{"compound": "TiZnTe4", "space_group": "P2/m", "system": "neutral Ti vacancy, 24-atom cell", "method": "GGA-PBEsol", "density of states within about 0.4 eV of the Fermi level [states/eV per atom]": 0.499}
{"compound": "trigonal WNbS2Se2", "space_group": "P3m1, #156", "system": "P_S (next to 3 W), 1 in 8", "method": "r2SCAN+D3(BJ)+SOC", "density of states within about 0.4 eV of the Fermi level [states/eV per atom]": 0.461}
{"compound": "triclinic Sn2Si4CGe5", "space_group": "P1, #1", "system": "Bi_Sn (site 1 of 2), 1 in 4", "method": "GGA-PBE", "lattice constant a [Å]": 3.960, "lattice constant b [Å]": 6.897, "lattice constant c [Å]": 10.60, "mean distance from the doped site to its nearest neighbour [Å]": 2.402, "change in volume per atom [%]": 1.448}
{"compound": "B1 LaP", "system": "(001)-oriented surface, 15.1 Å film", "method": "GGA-PBEsol", "work function [eV]": 3.54}
{"compound": "B2CS", "system": "freestanding sheet", "method": "HSE06@PBE", "remark": "doubtful", "electron affinity [eV]": 2.84}
{"compound": "rhombohedral BaPbF6", "space_group": "R-3m, #166", "system": "under +1.6% of biaxial strain in the (0001) plane", "method": "GGA-PBEsol", "calculated widest gap near the Fermi level [eV]": 4.103, "calculated gap between filled and empty levels [eV]": 2.925}
{"compound": "tetragonal NiCo2S4", "space_group": "I4_1/amd, #141", "method": "r²SCAN", "density of states within about 0.4 eV of the Fermi level [states/eV per atom]": 0.526}
{"compound": "orthorhombic ordered In0.5Ga0.5N", "space_group": "Pmc2_1, #26", "system": "(010)-oriented surface, 11.7 Å film", "method": "PBE+D3", "electron affinity [eV]": 4.53}
{"compound": "SiO2", "system": "(110) film, about 11 Å thick, with Se for the outermost O", "method": "r²SCAN", "calculated band gap [eV]": 3.01}
{"compound": "rhombohedral ordered ZnSn0.5Ge0.5O3", "space_group": "R3, #146", "method": "GGA-PBE", "hole mass (harmonic mean over directions) [m_e]": 2.463, "shear modulus (Hill average) [GPa]": 37.30, "Young's modulus (Hill average) [GPa]": 102.9, "highest zone-centre vibration of the computed cell [cm⁻¹]": 613.6, "energy of mixing from ZnSnO3 and ZnGeO3 in the R-3 structure [meV/atom]": 10.65, "Poisson's ratio (Hill average)": 0.379}
{"compound": "lautite (CuAsS)", "system": "(100)-oriented surface, 22.3 Å film", "method": "DFT-LDA", "work function [eV]": 4.58}
{"compound": "tetragonal GdPd2P2", "space_group": "I4/mmm, #139", "system": "(100)-oriented surface, 4.1 Å film", "method": "GGA-PBE", "largest spin moment on one atom [μB]": 6.862}
{"compound": "MgGeBr6", "system": "Sn_Ge in a sheet, 1 in 4", "method": "HSE06@PBE", "calculated widest gap near the Fermi level [eV]": 3.377, "calculated gap between filled and empty levels [eV]": 2.622}
{"compound": "ZrNCl", "space_group": "R-3m", "method": "r2SCAN+rVV10", "volume [Å³ per atom]": 17.3, "expt.": "volume = 17.29 Å³/atom (diffraction)"}
{"compound": "Bi4Sb2S9", "system": "freestanding sheet", "method": "rev-vdW-DF2", "electron affinity [eV]": 5.41}
{"compound": "Hf2S", "space_group": "P63/mmc", "method": "GGA-PBEsol", "volume [Å³ per atom]": 18.8}
{"compound": "Nb2W2MoS10", "system": "As_S (site 4 of 5) in a sheet, 1 in 20", "method": "GGA-PBEsol", "calculated widest gap near the Fermi level [eV]": 1.441, "calculated gap between filled and empty levels [eV]": 0.000}
{"compound": "monoclinic ordered Sn0.5Si0.5O2", "space_group": "P2, #3", "method": "GGA-PBEsol", "volume [Å³ per atom]": 14.9}
{"compound": "gamma-Nb5Si3", "method": "GGA-PBE", "lattice constant a [Å]": 7.567, "lattice constant c [Å]": 5.274, "expt.": "a = 7.53 Å (Mn5Si3 type, carbon-stabilised)"}
{"compound": "trigonal TlAlPAs", "space_group": "P3m1, #156", "system": "(11-20)-oriented surface, 12.3 Å film", "method": "WC", "electron affinity [eV]": 4.24}
{"compound": "orthorhombic Mg3Cu5", "space_group": "C222, #21", "method": "GGA-PBEsol", "lattice constant a [Å]": 5.265, "lattice constant b [Å]": 7.866, "lattice constant c [Å]": 5.305, "density [g/cm³]": 5.904, "mean distance to the nearest neighbour [Å]": 2.604, "mean distance from Cu to its 12 nearest neighbours [Å]": 2.689}
{"compound": "InPS4", "space_group": "C2", "system": "Ge substituting for P, under +0.75% of biaxial strain in the (100) plane, 1 in 5", "method": "GGA-PBEsol", "lattice constant a [Å]": 8.001, "lattice constant b [Å]": 9.020, "lattice constant c [Å]": 5.627, "mean distance from the doped site to its 4 nearest neighbours [Å]": 2.217, "change in volume per atom [%]": -0.045}
{"compound": "orthorhombic GeS", "space_group": "Pnma", "system": "Br substituting for S, under +1.2% of biaxial strain in the (100) plane, 25% Br", "method": "rev-vdW-DF2", "lattice constant a [Å]": 10.90, "lattice constant b [Å]": 3.732, "lattice constant c [Å]": 4.334, "mean distance from the doped site to its 3 nearest neighbours [Å]": 2.861, "change in volume per atom [%]": 3.235}
{"compound": "Mg4ZnO5", "space_group": "Immm", "system": "(001) surface, 22.1 Å film", "method": "DFT-LDA", "calculated smallest direct gap [eV]": 2.020}
{"compound": "InAlP2", "space_group": "Pmn21", "system": "(100) surface, 6.0 Å film", "method": "r²SCAN", "mean distance to the nearest neighbour [Å]": 2.378, "distance between the film's outermost nuclei [Å]": 4.535, "shortest distance between two atoms [Å]": 2.303}
{"compound": "orthorhombic ordered Ta0.5Nb0.5", "space_group": "Cmmm, #65", "system": "(010)-oriented surface, 18.6 Å film", "method": "GGA-PBEsol", "mean distance to the nearest neighbour [Å]": 2.794, "distance between the film's outermost nuclei [Å]": 16.03, "shortest distance between two atoms [Å]": 2.754}
{"compound": "LaCo2B2", "space_group": "I4/mmm", "method": "GGA-PBEsol", "lattice constant a [Å]": 3.559, "lattice constant c [Å]": 10.11, "expt.": "a = 3.619 Å (298 K)"}
{"compound": "MoNbS2Se2", "space_group": "P-6m2", "system": "P substituting for Se, 1 in 8", "method": "PBE+D3(BJ)", "substitution energy [eV]": 1.36}
{"compound": "monoclinic TiS3", "space_group": "P2_1/m, #11", "system": "under -1% of biaxial strain in the (001) plane", "method": "HSE", "calculated widest gap near the Fermi level [eV]": 0.951, "calculated gap between filled and empty levels [eV]": 0.951, "expt.": "unstrained TiS3 (P21/m): band gap = 1.3 eV"}
{"compound": "W2MoSi6", "space_group": "C2/m", "system": "(100) surface, 11.8 Å film", "method": "GGA-PBEsol", "density of states within about 0.2 eV of the Fermi level [states/eV per atom]": 0.337}
{"compound": "β-MoB", "space_group": "Cmcm", "system": "(001) surface, 9.2 Å film", "method": "GGA-PBEsol", "work function [eV]": 4.40}
{"compound": "ordered BiSbSe0.5Te2.5", "system": "freestanding sheet", "method": "RPBE", "remark": "doubtful", "electron affinity [eV]": 4.06}